DFT results

Ni2Mn3O8 in C2/m, (100) surface
functional: r2SCAN+U
ionization energy: 5.9 eV

kesterite Cu2BeSnSe4
functional: r²SCAN
formation energy: -0.5 eV per atom

Tm5Co2Ag in I4/mcm
functional: PBEsol+DMFT at 600 K with a fixed double counting, paramagnetic
remark: 4f levels left out; 4f moments left out
paramagnet's gap by DMFT: 0.0 eV
mass enhancement by DMFT: 1.09
electronic heat capacity coefficient γ by DMFT, per formula unit: 17.6 mJ/(mol K²)
largest instantaneous local moment along one axis by DMFT: 1.42 μB
paramagnet's largest lasting local moment along one axis by DMFT: 0.11 μB

lithium ruthenate in C2/m
functional: PBEsol+DMFT at 600 K, paramagnetic
mass enhancement by DMFT: 1.93
electronic heat capacity coefficient γ by DMFT, per formula unit: 40.8 mJ/(mol K²)
instantaneous local moment by DMFT: 1.623 μB
lasting local moment by DMFT: 0.68 μB
paramagnet's gap by DMFT: 0.0 eV
experiment: Li2RuO3 (monoclinic dimerized honeycomb (valence bond crystal), P21/m): band gap = 0.11 eV (single crystal, 300 K, infrared reflectance with Tauc-Lorentz fit)

La6FeTl2(110) surface in C2/m, treated as non-magnetic
functional: r²SCAN
work function: 2.8 eV

Sr6HfSe8 in Fm-3m
functional: G0W0 with spin-orbit coupling
calculated band gap: 3.6 eV

AgCd2AlTe4 in I-42m
functional: AFQMC on cohesion (against r2SCAN)
correction by AFQMC to the cohesive energy: 0.06 eV per atom

Co2Al5 in P63/mmc
functional: r²SCAN
formation energy: -0.4 eV per atom
experiment: formation enthalpy = -70 kcal/mol (hexagonal)

Ag2ZrTeO6 in R-3
functional: r2SCAN+rVV10
bulk modulus: 183 GPa

AsTe in Fm-3m
functional: r²SCAN
magnetic moment: 0.0 μB per atom

LiHC2O2 in P21/c
functional: r2SCAN+rVV10
formation energy: -1.1 eV per atom

Mg2Rh3Bi in P-3m1
functional: r²SCAN
bulk modulus: 140 GPa

Ba5La3S8 in R-3m
functional: r²SCAN
volume: 30 Å³ per atom

anti-K2NiF4-type Sr4P2O
functional: QSGW
least direct gap by QSGW: 2.88 eV

K2HgSnSe4(110) surface in I-42m
functional: r²SCAN
remark: may be polar
surface energy: 0.7 J/m²

Ni3(PO4)2·8H2O in C2/m
functional: r2SCAN+U+rVV10
volume: 8 Å³ per atom
experiment: volume = 7.99 Å³/atom (298 K, diffraction)

Zn2Sn2AsP3 in C2, (100) surface
functional: r²SCAN
surface energy: 0.8 J/m²

ScV2O6 in Cm
functional: r2SCAN+U
calculated least direct gap: 0.70 eV

Cs2(N3)Cl(100) surface in P4/mbm
functional: r2SCAN+rVV10
surface energy: 0.3 J/m²

protactinium dioxide(331) surface in Fm-3m
functional: r²SCAN
work function: 2.3 eV

ScGeSe3 in R-3
functional: r²SCAN
hole mass in the heaviest direction: 3.01 mₑ
density-of-states mass of the holes: 7.40 mₑ
holes' distance to the next band at their edge: 0.74 eV
holes' least distance to the next band, among the states near their edge: 0.00 eV
distance from the holes' edge to the other spin's: 0.00 eV

CuGaGeS4 in I-4
functional: r2SCAN+rVV10
bulk modulus: 56 GPa

tricadmium silicate in P4/nmm
functional: DD-RSH-CAM with spin-orbit coupling
calculated band gap: 3.7 eV

NiAlTeO6 in P42nm
functional: r2SCAN+U
formation energy: -1.7 eV per atom

D022 TaPd3
functional: the RPA on the bulk modulus (on r2SCAN's orbitals)
bulk modulus by the RPA: 238 GPa

MnFeGa2 in P4/mmm
functional: r²SCAN
density: 7.72 g/cm³
energy above competing phases: 27 meV/atom
cohesive energy: 3.55 eV/atom
states at Fermi level: 0.35 per eV per atom

Mg2Ga2Ti2O9 in P-3c1, treated as non-magnetic
functional: r2SCAN+U+rVV10
formation energy: -2.9 eV per atom

LaMn2P2 in I4/mmm
functional: r²SCAN
shear modulus: 40 GPa
Young's modulus: 102 GPa

Ca5Y3Se8 in R-3m
functional: r2SCAN+rVV10
magnetic moment: 0.0 μB per atom

Zr2Mn3Ni in P63/mmc
functional: r²SCAN
volume: 16 Å³ per atom

Na2WO4 in Fd-3m
functional: r²SCAN
volume: 13 Å³ per atom
experiment: volume = 13.59 Å³/atom (298 K, diffraction)

W3CrB3 in Cmcm
functional: r²SCAN
shear modulus: 199 GPa
Young's modulus: 501 GPa